We ran r²SCAN+rVV10 on triclinic CuRe₂O₈·4H₂O [P1̄] and found that its total magnetic moment per atom is 0.04 μ_B/atom.

As measured, GdCrO4 (I41/amd) has a saturation moment per atom of 1.312 μB (powder, 4 K, SQUID magnetometry at 9 T). When tetragonal GdCrO₄ [I4₁22] is calculated with r²SCAN + spin-orbit coupling, the spin magnetization is 1.14 T.